Relaxed structures from a DFT study of interstitial Co in BN (P63/mmc)

They can include metastable forms and reference structures, such as a clean host or a free molecule. Learned potentials proposed many of the starting structures, and made any amorphous part.

A periodic cell (B48CoN48, net moment 1 μB), relaxed in r2SCAN+rVV10 with forces of up to 0.17 eV/Å left:
97
Lattice="3.7508 -6.4965 6.5286 -7.5016 0 6.5286 -5.001 -8.662 0" pbc="T T T"
Co -4.844 -8.394 0.009
B -2.49 -7.214 1.643
N -2.503 -5.776 1.623
B -3.758 -5.053 1.647
B -1.251 -5.055 1.605
N -3.753 -3.61 1.629
N -1.25 -3.61 1.611
B -2.504 -2.89 1.635
B 0 -2.891 1.618
B -3.726 -9.392 1.687
N -3.749 -7.939 1.725
B -5.03 -7.211 1.701
N -5.007 -5.761 1.703
N -2.509 -1.45 1.683
N 0.002 -1.437 1.677
B -1.268 -0.722 1.762
N -6.279 -7.948 1.899
B -4.998 -1.455 4.745
N -8.753 -9.387 4.826
B -6.253 -3.618 4.838
N -5.004 -2.895 4.812
B -3.76 -12.266 4.9
N -5.008 -11.547 4.908
N -2.504 -11.548 4.915
B -7.506 -10.107 4.878
B -5.008 -10.105 4.922
B -2.506 -10.103 4.925
N -6.256 -9.385 4.917
N -3.756 -9.383 4.926
N -1.253 -9.385 4.923
B -8.75 -7.94 4.855
B -6.253 -7.941 4.912
B -3.754 -7.94 4.924
B -1.253 -7.941 4.917
N -7.5 -7.22 4.903
N -5.003 -7.22 4.924
N -2.502 -7.219 4.914
N -0.002 -7.216 4.906
B -7.505 -5.778 4.897
B -5.005 -5.778 4.9
B -2.507 -5.776 4.905
B -0.011 -5.771 4.893
N -6.254 -5.058 4.887
N -3.755 -5.055 4.895
N -1.259 -5.052 4.899
N 1.232 -5.044 4.869
B -3.756 -3.613 4.865
B -1.258 -3.608 4.898
N -2.507 -2.889 4.88
B -6.248 -9.387 8.15
N -6.252 -7.943 8.138
N -3.755 -7.942 8.13
B -7.499 -7.219 8.135
B -5.002 -7.219 8.129
B -2.504 -7.222 8.143
N -7.502 -5.775 8.126
N -5.001 -5.776 8.126
N -2.502 -5.779 8.136
B -6.25 -5.054 8.125
B -3.748 -5.058 8.133
N -6.251 -3.608 8.13
N -3.747 -3.615 8.146
N -6.25 -12.274 8.176
N -3.754 -12.274 8.244
B -7.497 -11.553 8.158
B -4.999 -11.552 8.192
B -2.503 -11.546 8.22
N -9.987 -10.117 8.187
N -7.497 -10.109 8.157
N -5 -10.108 8.161
N -2.503 -10.104 8.171
B -8.744 -9.39 8.164
B -3.751 -9.384 8.153
B -1.252 -9.385 8.158
N -8.749 -7.944 8.151
N -1.254 -7.943 8.15
B -0.006 -7.223 8.197
N -0.009 -5.78 8.225
B -1.254 -5.056 8.178
B -4.994 -2.895 8.152
B -3.766 -13.718 8.308
N -2.496 -7.244 11.15
N -8.754 -13.714 11.344
B -3.745 -7.955 11.277
B -7.482 -14.46 11.374
N -6.238 -13.712 11.37
B -8.754 -12.262 11.424
B -6.25 -12.277 11.416
N -7.504 -11.549 11.439
N -5.003 -11.549 11.425
B -7.504 -10.105 11.445
B -5.003 -10.109 11.408
N -6.253 -9.382 11.43
N -3.753 -9.394 11.353
B -6.257 -7.94 11.416
N -4.999 -7.214 11.355
B -5.023 -5.76 11.364

A periodic cell (B48CoN48, net moment 1 μB), relaxed in r2SCAN+rVV10 with forces of up to 0.11 eV/Å left:
97
Lattice="3.7508 -6.4965 6.5286 -7.5016 0 6.5286 -5.001 -8.662 0" pbc="T T T"
B -1.247 -5.053 1.626
N -3.75 -3.609 1.639
N -1.249 -3.607 1.604
B -2.503 -2.887 1.627
B 0.001 -2.892 1.603
B -3.731 -9.375 1.698
B -2.491 -7.213 1.733
N -5 -5.761 1.705
N -2.496 -5.772 1.676
B -3.749 -5.05 1.673
N -2.515 -1.449 1.651
N 0 -1.436 1.657
B -1.272 -0.72 1.675
N -6.256 -7.933 1.779
N -3.741 -7.929 1.845
B -4.997 -7.203 1.766
B -4.994 -1.447 4.829
B -3.753 -12.27 4.901
N -5 -11.546 4.903
N -2.5 -11.547 4.928
B -7.498 -10.103 4.892
B -5.001 -10.104 4.916
B -2.503 -10.101 4.926
N -8.749 -9.383 4.87
N -6.248 -9.38 4.909
N -3.752 -9.379 4.927
N -1.253 -9.379 4.914
B -8.746 -7.939 4.88
B -6.252 -7.937 4.909
B -3.754 -7.935 4.923
B -1.256 -7.934 4.9
N -7.5 -7.214 4.899
N -5.003 -7.213 4.92
N -2.505 -7.213 4.923
N -0.006 -7.217 4.856
B -7.503 -5.772 4.892
B -5.003 -5.771 4.906
B -2.502 -5.77 4.908
B -0.006 -5.772 4.867
N -6.253 -5.052 4.891
N -3.752 -5.051 4.905
N -1.252 -5.049 4.893
N 1.239 -5.047 4.858
B -6.252 -3.61 4.859
B -3.749 -3.608 4.888
B -1.251 -3.606 4.897
N -4.999 -2.887 4.861
N -2.5 -2.884 4.894
Co -1.25 -15.156 6.527
N -5.001 -10.106 8.148
B -6.251 -9.387 8.145
B -3.75 -9.386 8.147
N -6.248 -7.944 8.13
N -3.749 -7.943 8.134
B -4.998 -7.221 8.131
B -2.501 -7.22 8.145
N -7.5 -5.777 8.14
N -5.001 -5.777 8.127
N -2.504 -5.777 8.145
B -6.25 -5.056 8.127
B -3.752 -5.053 8.138
N -6.253 -3.61 8.126
B -3.759 -13.709 8.224
N -6.253 -12.272 8.16
N -3.754 -12.269 8.193
B -7.502 -11.551 8.156
B -5.004 -11.548 8.165
B -2.501 -11.546 8.195
N -9.992 -10.11 8.196
N -7.501 -10.108 8.16
N -2.5 -10.105 8.163
B -8.747 -9.384 8.187
B -1.25 -9.384 8.161
N -8.747 -7.94 8.198
N -1.253 -7.942 8.155
B -7.497 -7.222 8.153
B -0.007 -7.218 8.173
N -0.004 -5.773 8.184
B -1.255 -5.054 8.162
N -3.752 -3.61 8.151
B -5 -2.887 8.153
N -5.012 -7.227 11.208
N -3.753 -9.396 11.349
B -3.756 -7.953 11.288
B -6.262 -7.943 11.32
N -2.497 -7.223 11.275
B -7.481 -14.436 11.379
N -8.753 -13.721 11.397
N -6.238 -13.708 11.403
B -6.25 -12.27 11.427
N -7.504 -11.549 11.45
N -5.002 -11.547 11.414
B -7.506 -10.103 11.428
B -5.004 -10.107 11.381
N -6.257 -9.385 11.378
B -5.021 -5.781 11.356
B -8.754 -12.265 11.451

A periodic cell (B100CoN100, net moment 1 μB), relaxed in r2SCAN+rVV10 with forces of up to 0.16 eV/Å left:
201
Lattice="12.5026 0 0 6.2513 10.8276 0 0 0 13.0573" pbc="T T T"
N 2.491 2.868 1.402
N 1.224 0.682 1.472
N 3.742 0.693 1.532
B 2.468 1.409 1.473
B 12.49 1.414 1.535
B 3.743 3.598 1.52
B 13.739 3.59 1.512
N 6.255 0.69 1.629
N 8.75 0.695 1.643
N 11.243 0.695 1.589
B 5.009 1.405 1.591
B 7.501 1.413 1.646
B 9.997 1.418 1.624
N 4.997 2.857 1.576
N 9.998 2.862 1.629
N 12.496 2.861 1.55
B 6.255 3.586 1.639
B 8.749 3.583 1.645
B 11.248 3.583 1.604
N 3.748 5.039 1.559
N 6.247 5.027 1.631
N 8.75 5.026 1.64
N 11.25 5.027 1.62
N 13.749 5.029 1.574
B 7.5 5.747 1.636
B 10 5.748 1.634
B 4.997 5.753 1.606
B 12.499 5.75 1.612
B 15 5.753 1.582
N 4.998 7.194 1.619
N 7.498 7.19 1.625
N 10 7.191 1.633
N 12.499 7.193 1.632
N 14.999 7.194 1.614
B 6.247 7.913 1.616
B 8.748 7.91 1.62
B 11.249 7.913 1.636
B 13.75 7.914 1.631
B 16.249 7.915 1.619
N 6.243 9.354 1.593
N 8.745 9.355 1.591
N 11.249 9.358 1.633
N 13.751 9.356 1.64
N 16.249 9.357 1.623
B 7.489 10.075 1.556
B 9.995 10.066 1.601
B 12.503 10.077 1.637
B 15 10.079 1.636
B 17.496 10.079 1.602
N 7.498 2.858 1.653
Co 3.443 2.119 3.19
B 1.248 0.737 4.89
B 8.76 0.74 4.937
B 11.257 0.741 4.883
B 3.786 0.752 4.931
N 10.009 1.463 4.901
N 12.507 1.465 4.884
B 2.484 2.917 4.928
B 10.005 2.907 4.906
B 12.5 2.912 4.909
N 8.757 3.63 4.922
N 11.25 3.63 4.901
N 13.739 3.639 4.945
B 3.758 5.073 4.908
B 6.259 5.072 4.919
B 8.757 5.074 4.903
B 11.253 5.074 4.898
B 13.75 5.076 4.912
N 5.006 5.793 4.9
N 7.507 5.795 4.898
N 10.005 5.796 4.892
N 12.502 5.798 4.901
N 15.008 5.79 4.894
B 5.005 7.238 4.882
B 7.508 7.239 4.879
B 10.006 7.24 4.887
B 12.505 7.24 4.9
B 15.007 7.235 4.889
N 6.256 7.958 4.872
N 8.757 7.963 4.874
N 11.257 7.96 4.901
N 13.758 7.957 4.9
N 16.257 7.958 4.883
B 6.256 9.402 4.867
B 8.764 9.408 4.869
B 11.259 9.404 4.923
B 13.758 9.402 4.928
B 16.258 9.403 4.89
N 7.507 10.126 4.862
N 10.013 10.124 4.895
N 15.01 10.123 4.922
N 17.509 10.125 4.874
N 2.508 1.461 4.965
N 7.517 1.463 5
B 7.512 2.905 4.97
N 3.764 3.621 4.97
N 6.264 3.631 4.987
N 12.512 10.122 4.977
B 6.269 0.739 5.073
B 5.025 2.898 5.053
N 5.039 1.46 5.197
N 1.247 0.698 8.149
B 12.501 1.421 8.149
N 7.499 7.195 8.15
B 6.248 7.917 8.149
B 8.749 7.917 8.15
N 6.248 9.36 8.146
B 7.499 10.082 8.147
B 17.501 10.084 8.149
N 3.748 0.698 8.18
N 6.251 0.695 8.207
N 8.749 0.699 8.177
N 11.25 0.7 8.151
B 2.498 1.419 8.168
B 5 1.417 8.185
B 7.498 1.419 8.187
B 9.999 1.421 8.163
N 2.499 2.863 8.163
N 4.997 2.862 8.193
N 7.498 2.864 8.187
N 9.999 2.865 8.161
N 12.5 2.865 8.152
B 3.749 3.586 8.178
B 6.246 3.584 8.183
B 8.748 3.585 8.169
B 11.249 3.587 8.154
B 13.751 3.584 8.155
N 3.747 5.03 8.165
N 6.249 5.028 8.172
N 8.749 5.029 8.16
N 11.25 5.031 8.152
N 13.751 5.028 8.155
B 4.998 5.75 8.163
B 7.498 5.751 8.16
B 9.999 5.752 8.153
B 12.501 5.751 8.153
B 15 5.752 8.157
N 4.999 7.194 8.153
N 9.999 7.196 8.151
N 12.5 7.195 8.155
N 15.001 7.196 8.155
B 11.25 7.917 8.158
B 13.75 7.918 8.16
B 16.251 7.917 8.153
N 8.749 9.36 8.152
N 11.249 9.36 8.171
N 13.751 9.361 8.174
N 16.252 9.361 8.154
B 9.999 10.083 8.164
B 12.5 10.081 8.174
B 15.001 10.082 8.169
B 1.248 0.709 11.385
B 3.749 0.71 11.398
B 6.249 0.71 11.423
B 8.75 0.709 11.424
B 11.251 0.71 11.403
N 2.499 1.431 11.38
N 4.999 1.431 11.412
N 7.5 1.431 11.428
N 10 1.431 11.416
N 12.5 1.431 11.388
B 2.499 2.875 11.382
B 4.999 2.875 11.407
B 7.5 2.875 11.425
B 10 2.875 11.415
B 12.5 2.875 11.39
N 3.749 3.597 11.39
N 6.249 3.596 11.421
N 8.75 3.596 11.424
N 11.25 3.597 11.403
N 13.751 3.597 11.384
B 3.749 5.04 11.4
B 6.25 5.04 11.417
B 8.75 5.04 11.421
B 11.25 5.041 11.409
B 13.751 5.04 11.396
N 4.999 5.762 11.41
N 7.5 5.762 11.42
N 10 5.762 11.418
N 12.501 5.762 11.406
N 15.001 5.762 11.401
B 4.999 7.206 11.412
B 7.5 7.206 11.415
B 10 7.206 11.417
B 12.501 7.206 11.415
B 15.001 7.206 11.412
N 6.249 7.928 11.411
N 8.75 7.928 11.412
N 11.25 7.928 11.419
N 13.751 7.928 11.419
N 16.251 7.928 11.415
B 6.249 9.371 11.403
B 8.75 9.371 11.403
B 11.251 9.371 11.418
B 13.751 9.371 11.424
B 16.252 9.371 11.416
N 7.5 10.093 11.393
N 10 10.093 11.408
N 12.501 10.093 11.425
N 15.001 10.093 11.424
N 17.502 10.093 11.408

A periodic cell (B48CoN48, charge +2, net moment 1 μB), relaxed in HSE06 with forces of up to 0.12 eV/Å left:
97
Lattice="3.7508 -6.4965 6.5286 -7.5016 0 6.5286 -5.001 -8.662 0" pbc="T T T"
B 0.003 -2.909 1.541
N 0.002 -1.413 1.539
N -6.243 -7.944 1.645
N -2.495 -5.77 1.637
B -1.239 -5.053 1.599
N -1.246 -3.603 1.576
B -2.503 -2.893 1.642
B -3.709 -9.393 1.736
N -3.753 -7.941 1.678
B -2.476 -7.201 1.651
N -5 -5.765 1.72
B -3.744 -5.046 1.674
N -3.747 -3.61 1.655
N -2.511 -1.447 1.695
B -1.288 -0.734 1.724
B -4.998 -7.181 1.766
N 1.238 -5.047 4.824
B -3.759 -12.262 4.893
N -5 -11.544 4.89
B -7.496 -10.105 4.896
B -5.001 -10.101 4.906
B -2.501 -10.099 4.935
N -8.753 -9.382 4.893
N -6.249 -9.379 4.884
N -3.749 -9.381 4.9
N -1.253 -9.379 4.931
B -8.739 -7.94 4.861
B -6.25 -7.935 4.889
B -3.752 -7.936 4.903
B -1.259 -7.935 4.906
N -7.5 -7.214 4.869
N -5.001 -7.214 4.881
N -2.504 -7.215 4.899
N 0 -7.218 4.883
B -7.501 -5.77 4.864
B -5 -5.771 4.885
B -2.501 -5.771 4.894
B -0.016 -5.774 4.856
N -3.75 -5.052 4.894
N -6.252 -5.049 4.869
N -1.252 -5.048 4.88
B -6.244 -3.614 4.852
B -3.741 -3.612 4.895
B -1.251 -3.605 4.889
N -4.997 -2.886 4.89
N -2.498 -2.882 4.897
B -4.979 -1.458 4.894
N -2.501 -11.551 4.955
Co 3.75 -6.496 6.527
B -7.495 -7.221 8.147
N -7.499 -5.778 8.122
B -6.252 -5.057 8.119
B -3.753 -5.056 8.148
N -6.252 -3.605 8.099
B -3.774 -13.698 8.16
N -6.255 -12.275 8.156
N -3.756 -12.27 8.164
B -7.502 -11.551 8.164
B -5.011 -11.544 8.158
B -2.508 -11.542 8.202
N -9.992 -10.109 8.23
N -7.501 -10.108 8.173
N -5.003 -10.105 8.159
N -2.501 -10.107 8.185
B -8.737 -9.382 8.198
B -6.252 -9.385 8.159
B -3.753 -9.386 8.168
B -1.252 -9.386 8.189
N -8.753 -7.938 8.17
N -6.249 -7.941 8.155
N -3.752 -7.942 8.173
N -1.253 -7.943 8.185
B -5.001 -7.22 8.151
B -2.503 -7.221 8.165
B -0.014 -7.217 8.193
N -5.004 -5.775 8.153
N -2.504 -5.777 8.17
N 0.001 -5.774 8.161
B -1.257 -5.052 8.158
N -3.753 -3.613 8.164
B -4.994 -2.894 8.161
B -7.465 -14.422 11.33
N -3.753 -9.392 11.333
B -3.754 -7.975 11.287
B -5.044 -5.763 11.318
N -6.242 -13.71 11.359
B -6.249 -12.263 11.412
N -5.005 -11.547 11.399
B -5.009 -10.111 11.38
N -6.258 -9.387 11.416
B -6.277 -7.955 11.402
N -4.999 -7.216 11.376
N -2.51 -7.212 11.409
N -8.755 -13.743 11.515
B -8.757 -12.248 11.513
N -7.507 -11.554 11.478
B -7.514 -10.104 11.454

A periodic cell (B48CoN48, charge +1, net moment 2 μB), relaxed in HSE06:
97
Lattice="3.7508 -6.4965 6.5286 -7.5016 0 6.5286 -5.001 -8.662 0" pbc="T T T"
N -2.5 -5.774 1.648
B -1.247 -5.054 1.633
N -1.25 -3.609 1.647
N -6.25 -7.94 1.714
N -3.752 -7.941 1.716
B -2.485 -7.21 1.665
N -5.001 -5.764 1.706
B -3.748 -5.047 1.671
N -3.751 -3.608 1.654
B -2.503 -2.891 1.67
B 0.001 -2.903 1.662
N -2.51 -1.447 1.706
N 0.001 -1.441 1.716
B -3.727 -9.396 1.753
B -5.001 -7.192 1.753
B -1.272 -0.734 1.753
N 1.239 -5.046 4.821
B -3.757 -12.264 4.867
N -5.003 -11.546 4.896
N -2.502 -11.548 4.887
B -7.5 -10.107 4.906
B -5.002 -10.104 4.914
B -2.502 -10.102 4.908
N -8.752 -9.383 4.887
N -6.252 -9.382 4.909
N -3.752 -9.382 4.912
N -1.251 -9.382 4.909
B -8.745 -7.939 4.865
B -6.251 -7.939 4.91
B -3.752 -7.939 4.918
B -1.255 -7.94 4.904
N -7.5 -7.217 4.889
N -5.001 -7.218 4.909
N -2.502 -7.217 4.909
N -0.002 -7.217 4.882
B -7.501 -5.774 4.882
B -5.001 -5.774 4.906
B -2.503 -5.774 4.907
B -0.01 -5.773 4.863
N -6.251 -5.053 4.889
N -3.752 -5.052 4.908
N -1.254 -5.051 4.893
B -6.249 -3.615 4.862
B -3.749 -3.611 4.903
B -1.253 -3.608 4.9
N -5.002 -2.886 4.884
N -2.501 -2.886 4.908
B -4.988 -1.452 4.865
Co 3.75 -6.495 6.527
N -6.251 -12.27 8.146
N -5.001 -10.105 8.146
B -6.249 -9.383 8.147
B -3.752 -9.382 8.148
N -6.251 -7.939 8.145
N -3.752 -7.939 8.145
B -7.498 -7.217 8.149
B -5.001 -7.218 8.136
B -2.502 -7.217 8.144
N -7.501 -5.774 8.145
N -5.001 -5.774 8.142
N -2.501 -5.774 8.145
B -6.25 -5.055 8.146
B -3.75 -5.053 8.14
B -1.253 -5.05 8.148
B -3.765 -13.705 8.189
N -3.751 -12.27 8.17
B -7.5 -11.548 8.154
B -5.004 -11.546 8.151
B -2.504 -11.541 8.192
N -9.992 -10.111 8.232
N -7.499 -10.105 8.161
N -2.501 -10.103 8.165
B -8.743 -9.384 8.19
B -1.252 -9.382 8.172
N -8.751 -7.94 8.171
N -1.253 -7.939 8.165
B -0.007 -7.217 8.189
N 0 -5.774 8.167
N -6.251 -3.609 8.167
N -3.749 -3.61 8.158
B -4.996 -2.893 8.186
B -7.48 -14.423 11.301
N -8.753 -13.715 11.337
N -6.243 -13.709 11.348
N -3.752 -9.393 11.348
B -3.752 -7.965 11.3
N -5.001 -7.216 11.337
N -2.503 -7.216 11.339
B -5.026 -5.76 11.3
B -8.754 -12.254 11.391
B -6.25 -12.265 11.384
N -7.503 -11.548 11.406
N -5.002 -11.548 11.4
B -7.506 -10.103 11.421
B -5.005 -10.11 11.383
N -6.253 -9.382 11.405
B -6.268 -7.946 11.389

A periodic cell (B48CoN48, net moment 1 μB), relaxed in HSE06 with forces of up to 0.14 eV/Å left:
97
Lattice="3.7508 -6.4965 6.5286 -7.5016 0 6.5286 -5.001 -8.662 0" pbc="T T T"
B -3.741 -9.374 1.733
N -6.246 -7.937 1.675
B -4.987 -7.206 1.709
B -2.486 -7.207 1.72
N -4.996 -5.768 1.662
N -2.493 -5.766 1.681
B -3.745 -5.048 1.673
B -1.243 -5.045 1.663
N -3.754 -3.61 1.667
N -1.25 -3.602 1.681
B -2.507 -2.887 1.704
B 0.007 -2.893 1.699
N -2.517 -1.452 1.738
B -1.261 -0.742 1.691
N -3.733 -7.922 1.799
N 0.014 -1.446 1.786
B -3.75 -12.267 4.872
N -4.999 -11.544 4.904
N -2.499 -11.539 4.858
B -7.5 -10.104 4.922
B -5.001 -10.102 4.914
B -2.5 -10.099 4.896
N -8.752 -9.382 4.922
N -6.251 -9.38 4.924
N -3.75 -9.379 4.919
N -1.248 -9.376 4.897
B -8.751 -7.938 4.898
B -6.25 -7.938 4.918
B -3.75 -7.937 4.92
B -1.249 -7.934 4.907
N -7.501 -7.218 4.903
N -5 -7.215 4.918
N -2.499 -7.214 4.923
N 0.003 -7.214 4.887
B -7.5 -5.776 4.883
B -4.998 -5.773 4.911
B -2.495 -5.77 4.918
B 0.004 -5.767 4.884
N -6.249 -5.056 4.888
N -3.748 -5.051 4.914
N -1.247 -5.047 4.909
N 1.247 -5.042 4.859
B -6.249 -3.615 4.861
B -3.749 -3.608 4.916
B -1.248 -3.604 4.912
N -5 -2.885 4.902
N -2.5 -2.885 4.923
B -4.997 -1.445 4.906
Co 3.459 -6.716 6.498
N -6.25 -12.268 8.131
N -3.748 -12.269 8.136
B -7.5 -11.546 8.135
B -5 -11.547 8.13
N -7.496 -10.102 8.145
N -4.998 -10.104 8.13
N -2.498 -10.105 8.144
B -6.247 -9.381 8.136
B -3.748 -9.383 8.134
N -6.246 -7.937 8.137
N -3.749 -7.939 8.132
B -4.996 -7.215 8.131
B -2.501 -7.215 8.143
N -5 -5.772 8.127
N -2.499 -5.771 8.137
B -3.75 -5.049 8.136
B -1.249 -5.049 8.138
N -3.749 -3.606 8.135
B -3.756 -13.709 8.155
B -2.496 -11.547 8.154
N -9.995 -10.1 8.19
B -8.746 -9.381 8.177
B -1.25 -9.38 8.173
N -8.743 -7.936 8.196
N -1.254 -7.937 8.173
B -7.495 -7.215 8.163
B -0.003 -7.22 8.202
N -7.498 -5.771 8.164
N 0.001 -5.773 8.158
B -6.248 -5.049 8.151
N -6.246 -3.606 8.169
B -4.996 -2.88 8.164
N -8.736 -13.688 11.243
B -7.498 -14.419 11.339
B -8.746 -12.253 11.33
N -3.748 -9.403 11.326
B -3.76 -7.963 11.332
N -5.005 -7.216 11.257
N -6.246 -13.71 11.388
B -6.248 -12.267 11.382
N -4.999 -11.551 11.392
N -7.494 -11.539 11.377
B -7.5 -10.099 11.399
B -4.998 -10.111 11.358
N -6.248 -9.383 11.381
B -6.259 -7.942 11.36
N -2.506 -7.214 11.389
B -4.993 -5.76 11.357

A periodic cell (B48CoN48, charge +3), relaxed in HSE06 with forces of up to 0.13 eV/Å left:
97
Lattice="3.7508 -6.4965 6.5286 -7.5016 0 6.5286 -5.001 -8.662 0" pbc="T T T"
N -6.225 -7.954 1.491
N -3.775 -7.954 1.49
B -2.466 -7.202 1.52
B 0.002 -2.925 1.522
N 0.002 -1.415 1.49
N -2.502 -5.778 1.572
B -1.243 -5.056 1.584
B -3.742 -5.041 1.644
N -1.249 -3.605 1.575
B -2.507 -2.898 1.646
B -3.703 -9.41 1.684
B -5 -7.165 1.687
N -5 -5.764 1.691
N -3.751 -3.608 1.657
N -2.508 -1.447 1.695
B -1.293 -0.747 1.686
N -5 -7.216 4.846
N 1.237 -5.045 4.836
B -3.763 -12.255 4.883
N -2.5 -11.553 4.944
N -5.003 -11.543 4.873
B -7.498 -10.111 4.904
B -5 -10.1 4.88
B -2.5 -10.1 4.916
N -8.757 -9.381 4.939
N -6.253 -9.385 4.858
N -3.747 -9.384 4.864
N -1.251 -9.382 4.936
B -8.734 -7.939 4.873
B -6.245 -7.943 4.868
B -3.752 -7.939 4.878
B -1.259 -7.939 4.923
N -7.496 -7.22 4.853
N -2.501 -7.221 4.886
B -7.5 -5.776 4.855
B -4.997 -5.773 4.874
B -2.505 -5.777 4.891
B -0.022 -5.772 4.886
N -6.252 -5.055 4.863
N -3.75 -5.051 4.89
N -1.256 -5.051 4.885
B -6.243 -3.624 4.877
B -3.746 -3.612 4.914
B -1.253 -3.608 4.886
N -5.005 -2.882 4.944
N -2.502 -2.886 4.904
N 0.003 -7.216 4.95
B -4.971 -1.461 5.001
Co 3.75 -6.495 6.527
B -3.783 -13.694 8.052
N -6.249 -12.271 8.149
N -3.748 -12.273 8.109
B -5.007 -11.541 8.14
N -8.754 -7.94 8.104
B -7.492 -7.216 8.131
N -7.504 -5.774 8.118
N 0.004 -5.774 8.115
B -6.252 -5.059 8.138
N -6.252 -3.606 8.11
B -7.498 -11.55 8.167
B -2.509 -11.534 8.176
N -9.991 -10.112 8.217
N -7.5 -10.106 8.169
N -5 -10.103 8.164
N -2.501 -10.104 8.191
B -8.733 -9.384 8.167
B -6.249 -9.383 8.163
B -3.753 -9.38 8.18
B -1.254 -9.379 8.2
N -6.252 -7.94 8.169
N -3.758 -7.937 8.208
N -1.254 -7.936 8.201
B -5.006 -7.215 8.176
B -2.508 -7.218 8.186
B -0.017 -7.217 8.181
N -5.002 -5.77 8.19
N -2.499 -5.775 8.196
B -3.749 -5.054 8.174
B -1.256 -5.046 8.15
N -3.749 -3.612 8.18
B -4.99 -2.902 8.17
B -7.458 -14.409 11.367
N -6.243 -13.709 11.359
B -6.246 -12.258 11.408
N -5.003 -11.547 11.398
B -5.012 -10.114 11.41
N -3.752 -9.395 11.363
B -3.754 -7.993 11.366
B -5.051 -5.746 11.369
B -8.754 -12.234 11.531
N -7.504 -11.552 11.479
B -7.512 -10.1 11.47
N -6.253 -9.379 11.482
B -6.285 -7.955 11.533
N -8.754 -13.743 11.562
N -4.977 -7.201 11.563
N -2.529 -7.202 11.562

A periodic cell (B48CoN48, charge -2, net moment 1 μB), relaxed in HSE06 with forces of up to 0.14 eV/Å left:
97
Lattice="3.7508 -6.4965 6.5286 -7.5016 0 6.5286 -5.001 -8.662 0" pbc="T T T"
B -3.774 -9.347 1.543
B -4.985 -7.25 1.595
N -4.993 -5.779 1.559
B -3.747 -5.062 1.626
B -2.489 -7.21 1.726
N -2.483 -5.759 1.667
B -1.241 -5.04 1.663
N -3.756 -3.619 1.67
N -1.247 -3.602 1.712
B 0.002 -2.871 1.695
N -6.253 -7.944 1.808
N -3.705 -7.911 1.815
B -2.511 -2.894 1.763
N -0.001 -1.44 1.81
B -1.294 -0.75 1.792
N -2.55 -1.471 1.888
N -8.741 -9.379 4.837
B -8.746 -7.938 4.836
B -5.001 -1.429 4.764
B -3.751 -12.275 4.908
N -5.008 -11.547 4.921
N -2.497 -11.545 4.858
B -7.501 -10.101 4.886
B -5.001 -10.106 4.914
B -2.501 -10.109 4.899
N -6.249 -9.382 4.925
N -3.752 -9.382 4.925
N -1.251 -9.381 4.916
B -6.252 -7.94 4.907
B -3.751 -7.94 4.919
B -1.247 -7.935 4.95
N -7.497 -7.215 4.888
N -5.002 -7.22 4.918
B -7.5 -5.772 4.883
B -5.004 -5.778 4.897
B -2.504 -5.773 4.934
N -6.248 -5.056 4.884
N -3.756 -5.052 4.906
N -1.257 -5.049 4.938
B -6.259 -3.605 4.882
B -3.759 -3.604 4.891
B -1.255 -3.608 4.923
N -4.999 -2.886 4.851
N -2.504 -2.885 4.908
N -2.503 -7.215 4.953
N -0.007 -7.21 4.968
B 0.01 -5.763 4.958
N 1.243 -5.036 4.956
Co 3.193 -6.848 6.612
N -9.994 -10.089 8.04
N -6.24 -12.266 8.122
N -3.741 -12.273 8.14
B -2.485 -11.556 8.115
B -7.489 -11.538 8.098
B -4.986 -11.549 8.128
N -7.487 -10.095 8.101
N -4.992 -10.103 8.128
N -2.497 -10.107 8.133
B -8.747 -9.372 8.096
B -6.238 -9.372 8.121
B -3.742 -9.38 8.139
N -6.234 -7.929 8.124
N -3.741 -7.936 8.128
B -7.488 -7.208 8.149
B -4.985 -7.208 8.132
N -4.99 -5.764 8.115
N -2.492 -5.765 8.123
B -6.237 -5.034 8.137
B -3.742 -5.039 8.123
N -6.242 -3.593 8.127
N -3.738 -3.595 8.082
B -4.991 -2.862 8.078
B -3.741 -13.722 8.219
B -1.248 -9.388 8.17
N -8.727 -7.93 8.159
N -1.26 -7.945 8.177
B -2.497 -7.211 8.153
N -7.484 -5.762 8.163
N 0.003 -5.779 8.219
B -1.237 -5.052 8.152
B -0.013 -7.229 8.276
B -7.488 -14.426 11.22
N -8.725 -13.685 11.17
N -2.463 -7.205 11.171
N -6.233 -13.703 11.298
B -8.738 -12.274 11.284
N -7.491 -11.535 11.342
N -5.01 -7.221 11.326
B -6.247 -12.264 11.351
N -4.995 -11.549 11.402
B -7.491 -10.098 11.422
B -4.988 -10.099 11.439
N -3.743 -9.396 11.445
N -6.247 -9.384 11.461
B -6.241 -7.929 11.466
B -3.725 -7.908 11.545
B -4.957 -5.769 11.552
